Calculated properties

* chalcopyrite zinc germanium diarsenide: PBEsol+D3(BJ) cell volume per atom 21.7 Å^3/atom [observed: volume 22.40 Å³/atom (diffraction)]
* ordered NaMg0.5Hg0.5F3 (R3), ε_[1-100] = -0.5%, uniaxial: LDA ΔE vs. the undeformed cell 0.057 meV atom⁻¹, longitudinal stress in uniaxial tension (+) or compression (−) -0.290 GPa
* BaMgIn3 (I-4m2), biaxial ε∥ = +1%, (001) plane: r2SCAN+D3(BJ)-ATM+SOC cell volume per atom 29.4 Å^3/atom
* MnFeGa2 (Fm-3m): HSE06 calculated VBM–CBM gap 0.00 eV
* V3C2 (R-3c): HSE06 (remark: without LO-TO splitting) highest-frequency Γ mode without LO–TO splitting 747 1/cm
* CdPb5S2Se4 (P1): LDA (remark: doubtful) orientationally averaged effective hole mass (harmonic average) 0.227 mₑ
* InTlBi2 (I-42d): PET-MAD-S 1.6 (machine-learned potential) formation energy per atom 0.03 eV per atom
* CdI2-type hafnium(IV) selenide, ε_[1-100] = +0.8%, uniaxial: rev-vdW-DF2 cell volume per atom 25.0 Å^3/atom
* InGaN2 (R3m): r2SCAN cell volume per atom 13.5 Å^3/atom
* MnCo2CuN (P4/mmm): PBEsol+SOC density of states N(E) averaged over approximately EF ± 0.2 eV 1.026 states/eV per atom, highest spin moment of any atom 2.936 μB, maximum absolute local orbital moment 0.024 μB
* W3Fe5 (P4/mmm), under an applied pressure of 4.5 GPa: MACE-MPA-0 (machine-learned potential) cell volume per atom 12.7 Å^3/atom
* thortveitite-type scandium digermanate, biaxial ε∥ = -0.75%, (100) plane: PBEsol (remark: without LO-TO splitting) highest-frequency Γ mode without LO–TO splitting 997 1/cm
* MnCo4Al2In (Pmmm): SevenNet-l3i5 (machine-learned potential) cell volume per atom 12.8 Å^3/atom
* ordered Ga0.5Al0.5BP2 (Pm), biaxial ε∥ = -2.4%, (100) plane: r2SCAN cell volume per atom 15.4 Å^3/atom
* Ca4AgAs (P2/m): SOGGA density of states N(E) averaged over approximately EF ± 0.2 eV 0.615 states/eV per atom
* CdGeAs2 (P-4m2): LAK density of states N(E) averaged over approximately EF ± 0.2 eV 0.113 states/eV per atom
* Y2Sc2AlN5 (R3m), ε = +2% along [1-100], all other strain components zero: r2SCAN ΔE vs. the undeformed cell 5.213 meV atom⁻¹, longitudinal stress in uniaxial tension (+) or compression (−) 6.786 GPa
* KInMoWO8 (P3m1): r2SCAN total (electronic + ionic) dielectric constant 6.4
* Ba3SrO4 (Pm-3m): AM05 orientationally averaged electronic relative permittivity εr,∞ 4.122, static refractive index n(0) averaged over directions 2.030, Δn (ne − no) 0.000
* V4Nb (R-3m): r2SCAN (remark: doubtful) c-axis Drude plasma frequency 6.101 eV
* RbPbI3 (rubidium triiodoplumbate) (Pnma): PBEsol density ρ 5.338 g/cm³, nearest-neighbor distance averaged over all atoms 3.275 Å, unit-cell edge length a 10.29 Å, b 4.728 Å, length of lattice vector c 17.22 Å, Rb–neighbour distance averaged over the 9 closest atoms 3.849 Å [observed: a = 10.259, b = 4.768, c = 17.358 Å (orthorhombic NH4CdCl3 type (delta), 300 K, Pnma setting, neutron powder diffraction, on the paper's own axes)]
* PtZn2 (I4/mmm), at the lattice parameters of PtAu2: HSE12+SOC (remark: doubtful) average Fermi velocity 9.734 10⁵ m/s
* Na3LuO3 (Pm-3m): rSCAN calculated VBM–CBM gap 1.95 eV
* HfTaPd10 (C2/m): r2SCAN+SOC density of states N(E) averaged over approximately EF ± 0.4 eV 0.461 states/eV per atom, ΔH_mix relative to TaPd5 (Cmmm) and HfPd5 (Cmmm) -2.077 meV atom⁻¹
* ZrTaC2 (P4mm): MS2 (remark: doubtful: it includes the strain energy of another functional's geometry) formation energy per atom -0.76 eV per atom
* In2CdF4 (I4/mmm), +3.6% biaxial strain in (001), no Poisson relaxation: r2SCAN+rVV10 ΔE vs. the undeformed cell 16.10 meV atom⁻¹, direction-averaged in-plane stress σip (positive for tension) 4.086 GPa
* Cd2Ge2P3As (C2): vdW-DF3-opt1 electron effective mass m* 0.04 mₑ
* SrSnSO6 (P312): vdW-DF2 cell volume per atom 13.8 Å^3/atom
* CaPtN (P42/mmc): PET-MAD-S 1.6 (machine-learned potential) bulk modulus B 110 GPa
* LiSr2AgO4 (P4/mmm): PBEsol (remark: doubtful) total (electronic + ionic) dielectric constant 13.9
* LaFBrI (R3m): HSE06+D3 calculated minimum direct band gap 4.102 eV
* ordered In0.5Al0.25Ga0.25Te0.5Se0.5 (P1): PBEsol vt (polycrystal) 1.667 km s⁻¹, Debye temperature derived from elastic moduli 182.0 K